Simulation summary

According to PBEsol, a neutral Ir-site vacancy ($\mathrm{V_{Ir}}$) (6-fold site) in Y$_3$Ir$_7$B$_2$ (space group No. 12) (36-atom cell) has a density of electronic states g(E) within roughly 0.4 eV on either side of the Fermi level of 0.711 states/eV per atom.
At the PBEsol level, a neutral Zn-site vacancy ($\mathrm{V_{Zn}}$) (3-fold site) in Sr$_3$Pt$_4$Zn$_4$ (space group No. 71) (33-atom cell) shows a density of electronic states g(E) within roughly 0.4 eV on either side of the Fermi level of 0.346 states/eV per atom.
According to WC, CsAuClF$_2$ (space group No. 12) (remark: doubtful) has an orientationally averaged effective hole mass (harmonic average) of 3.376 m0.
Experiment gives InGa4N5 (alloy, P63mc) a band gap of 2.58 eV (film, 51 nm, band-edge photoluminescence peak). At the HSE06 level, Mn substituting for Ga (site 3 of 4) in InGa4N5 (space group Cm) (1 in 12) (remark: doubtful) shows a calculated largest gap near E$_F$ of 1.418 eV and a calculated occupied-unoccupied gap of 1.418 eV.
According to r2SCAN, Mn$_3$N(11$\bar{2}$0) surface (space group No. 187) (5.1 Å film) (remark: doubtful) has a net magnetization of 1.2 Bohr magnetons per atom.
At the HSE06 level, Mg$_3$SSe$_2$ (space group No. 9) shows a separation of the closest pair of atoms of 2.459 Å.
According to HSE06, a neutral vanadium-site vacancy ($\mathrm{v_{V}}$) (site 1 of 7) in V$_{15}$W (space group No. 65) (32-atom cell) has a density of electronic states g(E) within roughly 0.4 eV on either side of the Fermi level of 1.164 states/eV per atom.
At the r2SCAN level, La substituting for Gd in GdSn3 (space group P4/mmm) (1 in 8) shows a density of electronic states g(E) within roughly 0.4 eV on either side of the Fermi level of 0.506 states/eV per atom, a spin polarization ratio near the Fermi energy of -0.91 %, a total spin moment per cell of 7.001 Bohr magnetons and a maximum site-projected spin moment of 7.205 Bohr magnetons.
At the PBEsol level, PdAu$_4$In(100) surface (space group No. 12) (13.0 Å film) shows a surface energy of 1.2 J m-2.
At the r2SCAN level, an In-for-Cd substitution ($\mathrm{In_{Cd}}$) in Cd$_2$MnSbO$_6$ (space group No. 12) (1 in 8) (remark: not the ground state) shows a lattice parameter a of 9.573 Å, a unit cell dimension b of 5.472 Å, a c of 5.313 Å, a mean dopant-site bond length (CN = 5) of 2.186 Å and a ΔV$_{atom}$/V$_{atom}$ of 0.837 %.
At the HSE06 level, BaSr$_2$Pd$_2$(100) surface (space group No. 36) (8.9 Å film) shows a density of electronic states g(E) within roughly 0.2 eV on either side of the Fermi level of 0.432 states/eV per atom.
At the HSE06 level, a neutral Bi-site vacancy ($\mathrm{V_{Bi}}$) in PtPdAuBi (space group No. 216) (32-atom cell) (remark: doubtful) shows a density of electronic states g(E) within roughly 0.4 eV on either side of the Fermi level of 0.334 states/eV per atom.
According to SevenNet-l3i5 (machine-learned potential), Sc$_3$PdSn$_2$ (space group No. 123) has a V/N of 22 Å3/atom.
At the HSE06 level, a neutral F-site vacancy ($\mathrm{V_{F}}$) (site 1 of 3) in KTeOF$_3$ (space group No. 4) (24-atom cell) shows a mean outward relaxation of the nearest neighbours around the defect of -0.097 Å and a maximum host-atom displacement of 0.450 Å.
At the AM05 level, a neutral C-site vacancy ($\mathrm{V_{C}}$) in Al$_4$CN$_2$O (space group No. 121) (40-atom cell) shows a total spin moment per cell of 2 Bohr magnetons and a maximum site-projected spin moment of 0.076 Bohr magnetons.
According to LDA+U, Rb$_2$OsF$_2$Br$_4$ (space group No. 12) (remark: doubtful) has a calculated largest gap near E$_F$ of 0.940 eV.